| Compound | Symmetry | Case | experimental value | Theory | Remark | Result |
|---|---|---|---|---|---|---|
| HgZn3S3Se | R3m | - | - | HSE06 | - | computed widest gap near the Fermi level 1.564 eV; computed gap between filled and empty levels 1.564 eV |
| PbPdF4 | I4/mcm | - | - | MS2 | - | computed widest gap near the Fermi level 1.614 eV; computed gap between filled and empty levels 1.614 eV |
| K2LiGaAs2 | Cmce | - | - | r²SCAN+rVV10 | - | computed widest gap near the Fermi level 1.343 eV; computed gap between filled and empty levels 1.343 eV |
| Cs3CdBr5 | I4/mcm | Ga at the Cd position (GaCd), 1 out of 4 | - | PBEsol | - | computed widest gap near the Fermi level 1.919 eV; computed gap between filled and empty levels 0.279 eV |
| BaMoO4 | I41/amd | W substituting for Mo, 1 in 8 | undoped BaMoO4 (I41/a): band gap = 4.43 eV (Urbach fit of absorption edge) | DD-RSH-CAM | - | computed widest gap near the Fermi level 7.783 eV; computed gap between filled and empty levels 7.783 eV |
| NaCd2GaO4 | I-42m | neutral Na vacancy, 40-atom cell | - | HSE06 | - | computed widest gap near the Fermi level 2.283 eV; computed gap between filled and empty levels 0.000 eV; net spin moment of the cell 1 μB; largest spin moment on one atom 0.126 μB |
| InGaAl3Sb5 | R3m | As substituting for Sb (site 3 of 5), 1 in 20 | - | RS-DDH | - | computed widest gap near the Fermi level 0.608 eV; computed gap between filled and empty levels 0.608 eV |
| Al4P3As | Amm2 | neutral As vacancy (VAs), 32-atom simulation cell | - | PBEsol | doubtful: the moment doesn't fit the electron count, so bands are partly filled on this k-mesh | computed widest gap near the Fermi level 0.757 eV; computed gap between filled and empty levels 0.000 eV |
| chalcopyrite AgAlS2 | - | Fe at the Ag position (FeAg), 1 out of 8 | undoped AgAlS2 (I-42d): band gap = 3.13 eV (single crystal, room-temperature gap) | r²SCAN+rVV10 | - | computed widest gap near the Fermi level 1.126 eV; computed gap between filled and empty levels 0.537 eV |
| TiSn3S5Se3 | Pm | - | - | HSE06+D3(BJ) | - | computed widest gap near the Fermi level 0.320 eV; computed gap between filled and empty levels 0.320 eV |
| CaBi2SnO6 | R3 | Ga at the Sn position (GaSn), 1 out of 4 | - | HSE12s | - | computed widest gap near the Fermi level 3.969 eV; computed gap between filled and empty levels 0.000 eV; net spin moment of the cell 1 μB; largest spin moment on one atom 0.070 μB |
| GaAlBN3 | Cmc2_1 | neutral interstitial N (N_i), 24-atom simulation cell | - | HISS | doubtful | computed widest gap near the Fermi level 2.727 eV |
| VIn7Se8 | P-6m2 | two dopants in close proximity | - | HSE06+D3(BJ) | doubtful | computed widest gap near the Fermi level 0.929 eV |
| BaGe3Se4 | Pm | neutral Se vacancy (site 4 of 4), 32-atom cell | - | TASK | - | computed widest gap near the Fermi level 0.706 eV; computed gap between filled and empty levels 0.706 eV |
| InAl4As3Sb2 | Cm | neutral As antisite on the Al site (AsAl) (next to 2 As and 2 Sb), 30-atom simulation cell | - | LDA | - | computed widest gap near the Fermi level 0.556 eV; computed gap between filled and empty levels 0.556 eV |
| double perovskite Sr2YTaO6 | - | Hf at the Ta position (HfTa), 1 out of 4 | undoped Sr2YTaO6 (P21/c): optical gap = 4.7 eV (at room temperature, from the onset of optical absorption) | PBE0 | - | computed widest gap near the Fermi level 4.870 eV; net spin moment of the cell 1 μB; largest spin moment on one atom 0.249 μB |